Calculated properties

We ran HSE06 hybrid DFT on NaNdO2 [R-3m] (remark: 4f levels left out) and found that its calculated minimum direct band gap is 5.58 eV and its calculated electronic band gap Eg with SOC included is 5.53 eV.
When TmBi₂O₄Br [#123] is calculated with HSE06 hybrid DFT (remark: 4f levels left out), the calculated minimum direct band gap is 2.86 eV.
We ran HSE06 hybrid DFT on Ca₄Sb₂Te [#122] and found that its calculated minimum direct band gap is 2.10 eV, its calculated electronic band gap Eg with SOC included is 1.68 eV, its ρ is 4.13 g/cm³ and its decomposition energy ΔEd (compound minus competing phases) is -16 meV per atom.
We ran HSE06 hybrid DFT on GeO [#19] and found that its calculated minimum direct band gap is 1.70 eV.
Experiment gives Ba2MgMoO6 (Fm-3m) a band gap of 2.7 eV (powder, diffuse reflectance). When Ba2MgMoO6 [Fm-3m] is calculated with HSE06 hybrid DFT, the calculated minimum direct band gap is 3.52 eV and the calculated electronic band gap Eg with SOC included is 3.46 eV.
When kutnohorite CaMn(CO₃)₂ is calculated with HSE06 hybrid DFT, the calculated minimum direct band gap is 5.47 eV.
When Sc₃MoN₄ [#217] is calculated with HSEsol, the calculated minimum direct band gap is 1.57 eV and the ρ is 5.64 g/cm³.
When RbCu5S3 [Pmma] is calculated with HSE06 hybrid DFT, the calculated minimum direct band gap is 1.17 eV and the calculated electronic band gap Eg with SOC included is 1.11 eV.
We ran HSE06 hybrid DFT on Cu₂CdSiSe₄ [#121] and found that its calculated minimum direct band gap is 1.52 eV.
When SrV₄O₁₀ [#2] is calculated with HSE06 hybrid DFT, the calculated minimum direct band gap is 2.01 eV and the calculated electronic band gap Eg with SOC included is 2.01 eV.
We ran HSE06 hybrid DFT on Bi₂Si₂O₇ [#12] and found that its calculated minimum direct band gap is 3.53 eV and its calculated electronic band gap Eg with SOC included is 2.98 eV.
We ran HSE06 hybrid DFT on clinopyroxene MgFeSi2O6 [C2/c] and found that its calculated minimum direct band gap is 3.52 eV.
As measured, RbLuO2 (R-3m) has a density of 7.6 g/cm³. We ran HSE06 hybrid DFT on RbLuO₂ [#166] and found that its calculated minimum direct band gap is 5.11 eV, its calculated electronic band gap Eg with SOC included is 4.98 eV, its ρ is 7.41 g/cm³ and its decomposition energy ΔEd (compound minus competing phases) is -84 meV per atom.
We ran r2SCAN+rVV10 on Rb₂Ag₂HfSe₄ [#21] and found that its calculated minimum direct band gap is 2.42 eV.
When Sc₃CrO₆ [#148] is calculated with HSE06 hybrid DFT, the calculated minimum direct band gap is 5.04 eV, the ρ is 4.16 g/cm³ and the decomposition energy ΔEd (compound minus competing phases) is -10 meV per atom.
When Tl2Pt2O7 [Fd-3m] is calculated with HSE06 hybrid DFT, the calculated minimum direct band gap is 1.93 eV.